## hexagonal SrPt2Cu3 (P6/mmm)
r²SCAN results
volumetric mass density: 10.94 g/cc
atomization energy per atom: 4.52 eV per atom
DOS(EF): 0.32 per eV per atom

## monoclinic SbO(PO4) (C2/c)
r²SCAN results
cell volume per atom: 12.5 A^3/atom
experiment: volume 12.35 Å³/atom (diffraction)